{"compound": "intermetallic Sr2Ga3", "space_group": "Cmcm", "system": "(0 0 1) face, 8.6 Å slab", "method": "HSE06", "calculated band-gap energy [eV]": 0.00}
{"compound": "intermetallic La4NiGa3", "space_group": "Pmm2", "method": "PBEsol", "density of electronic states g(E) within roughly 0.4 eV on either side of the Fermi level [states/eV per atom]": 1.019}
{"compound": "Ir2Pt", "space_group": "Cmcm", "method": "LDA", "remark": "doubtful: it includes the strain energy of another functional's geometry", "enthalpy of formation [eV/atom]": 0.07}
{"compound": "intermetallic TaW4Mo", "space_group": "P-3m1", "method": "PBEsol", "density of electronic states g(E) within roughly 0.4 eV on either side of the Fermi level [states/eV per atom]": 0.442}
{"compound": "BaSr3Pd", "space_group": "I4mm", "method": "PBEsol", "remark": "without LO-TO splitting", "maximum zone-center phonon frequency (no LO-TO splitting) [cm-1]": 135}
{"compound": "intermetallic MgLa2Y", "space_group": "C2/m", "system": "(1 0 0) face, 10.5 Å slab", "method": "HISS", "calculated band-gap energy [eV]": 0.00}
{"compound": "intermetallic CoAgCu4", "space_group": "P4mm", "method": "r²SCAN", "a-axis lattice constant [angstrom]": 2.603, "lattice parameter c [angstrom]": 10.98, "ρ [g/cm^3]": 9.394, "average nearest-neighbour interatomic distance [angstrom]": 2.531, "shortest nearest-neighbor distance [angstrom]": 2.506}
{"compound": "NbCoP", "space_group": "Pnma", "method": "SOGGA11", "enthalpy of formation [eV/atom]": -0.91}
{"compound": "lanthanum iridium zinc germanide (La2Ir3ZnGe4)", "space_group": "C222", "system": "V_Ir× (5-fold site), pure-element reservoirs, 30-atom supercell", "method": "r²SCAN", "formation enthalpy [eV]": 1.45}
{"compound": "intermetallic ScAgCuAl", "space_group": "F-43m", "system": "V_Al×, supercell of 32 atoms", "method": "vdW-DF-cx", "density of electronic states g(E) within roughly 0.4 eV on either side of the Fermi level [states/eV per atom]": 0.433}
{"compound": "magnesium beryllium sulfide (MgBe2S3)", "space_group": "Cc", "system": "(0 1 0) face, 5.5 Å slab", "method": "PET-OMat-S (machine-learned potential)", "surface energy σ [J/m^2]": 0.57}
{"compound": "intermetallic Ag3Al5", "space_group": "P4/mmm", "method": "PET-OMat-S (machine-learned potential)", "enthalpy of formation [eV/atom]": -0.02}
{"compound": "Ruddlesden–Popper Ti2Sr3O7", "space_group": "I4/mmm", "system": "S_O (site 1 of 3), site fraction 1/28", "method": "HSE06", "calculated largest gap near E_F [eV]": 2.892, "calculated E_LUMO − E_HOMO [eV]": 2.892, "observed": "undoped Ti2Sr3O7 (I4/mmm): band gap = 3.44 eV (powder, 295 K, diffuse reflectance)"}
{"compound": "RbTbS2", "space_group": "R-3m", "method": "PBEsol", "a-axis lattice constant [angstrom]": 4.039, "lattice parameter c [angstrom]": 22.64, "ρ [g/cm^3]": 4.807, "average nearest-neighbour interatomic distance [angstrom]": 2.884, "average distance from Rb to its 6 nearest neighbors [angstrom]": 3.285, "observed": "a = 4.07, c = 22.8 Å (α-NaFeO2 type, X-ray diffraction)"}
{"compound": "MgMn2Rh3", "space_group": "P4/mmm", "system": "(101) surface, 11.4 Å film", "method": "LDA", "density of electronic states g(E) within roughly 0.2 eV on either side of the Fermi level [states/eV per atom]": 0.939, "degree of spin polarisation around E_F [%]": 50.86, "maximum spin magnetic moment on a single atom [μB]": 3.765}
{"compound": "sodium nickel hydride (Na2NiH4)", "space_group": "I4/mmm", "system": "V_Na×, supercell of 35 atoms", "method": "r²SCAN", "average outward displacement of the defect's nearest neighbors [angstrom]": 0.032, "maximum atomic displacement in the host lattice [angstrom]": 0.126}
{"compound": "molybdenum rhenium sulfide (MoReS4)", "space_group": "Cm", "system": "sheet, number of layers: 1", "method": "r2SCAN+D3(BJ)", "cleavage energy E_cl [J/m^2]": 0.45}
{"compound": "AlAgTeSe", "space_group": "I2_12_12_1", "method": "optPBE-vdW", "transverse wave speed c_T in a polycrystalline solid [km/s]": 1.733, "Debye temperature from elastic constants [K]": 189.9}
{"compound": "Mg2SeI2", "system": "sheet", "method": "PBEsol", "ionization potential (IP) [eV]": 6.12}
{"compound": "ZnGeO3 (zinc metagermanate)", "space_group": "Pnma", "system": "Pt_Zn, site fraction 1/8", "method": "HSE06", "remark": "doubtful: it includes the strain energy of another functional's geometry", "substitutional energy [eV]": 4.85}
{"compound": "strontium gold germanide (SrAu3Ge)", "space_group": "C2/m", "method": "WC", "density of electronic states g(E) within roughly 0.4 eV on either side of the Fermi level [states/eV per atom]": 0.373}
{"compound": "intermetallic Pt5Al", "space_group": "C2/m", "system": "(1 0 0) face, 22.9 Å slab", "method": "r2SCAN+SOC", "remark": "doubtful: it includes the strain energy of another functional's geometry", "surface energy σ [J/m^2]": 1.73}
{"compound": "D019 Co3Mo", "system": "Ir_Mo, site fraction 1/6", "method": "PBEsol", "substitutional energy [eV]": 0.87}
{"compound": "cadmium tin telluride (CdSn3Te4)", "space_group": "P4/mmm", "system": "(1 1 0) face, 15.5 Å slab", "method": "r2SCAN+SOC", "E_vac − E_F [eV]": 4.34}
{"compound": "calcium nickel antimonide (CaNiSb2)", "space_group": "P4/nmm", "system": "(1 0 0) face, 4.3 Å slab", "method": "mBEEF", "E_vac − E_F [eV]": 4.66}
{"compound": "TiCl3 (titanium trichloride)", "space_group": "C2/c", "system": "sheet, 2-layer slab", "method": "r²SCAN", "CBM depth below vacuum [eV]": 5.16}
{"compound": "intermetallic Mg2PtSn", "space_group": "P6_3/mmc", "system": "(0001) face, 4.2 Å slab", "method": "HSE06", "E_vac − E_F [eV]": 2.54}
{"compound": "4H-niobium diselenide", "space_group": "P-6m2", "system": "O_Se (site 3 of 4), site fraction 1/24", "method": "r2SCAN+D3(BJ)", "a-axis lattice constant [angstrom]": 3.435, "lattice parameter c [angstrom]": 25.38, "⟨d_NN⟩ (dopant site, 3-fold coordination) [angstrom]": 2.083, "ΔV_atom/V_atom [%]": -0.858}
{"compound": "scandium indium aluminum nitride (ScIn2Al3N6)", "space_group": "Cm", "system": "Al_In× (site 1 of 2), pure-element reservoirs, 36-atom supercell", "method": "HSE06", "remark": "doubtful: it includes the strain energy of another functional's geometry", "formation enthalpy [eV]": -3.04}
{"compound": "cobalt chromium phosphide (CoCrP2)", "space_group": "Pmc2_1", "system": "(1 1 0) face, 8.2 Å slab", "method": "r²SCAN", "average nearest-neighbour interatomic distance [angstrom]": 2.236, "separation of the film's two opposite outermost atomic planes [angstrom]": 7.412, "shortest nearest-neighbor distance [angstrom]": 2.148}
{"compound": "intermetallic ZrVNi", "space_group": "Amm2", "system": "neutral vanadium-on-nickel antisite defect (next to 2 Ni, 4 V and 6 Zr), pure-element reservoirs, 36-atom supercell", "method": "PBEsol", "formation enthalpy [eV]": 0.76}
{"compound": "ZnB2C8N8 (zinc tetracyanoborate)", "system": "V_C× (site 1 of 2) in a sheet, supercell of 19 atoms", "method": "r²SCAN", "total magnetic moment per cell [μB]": 2}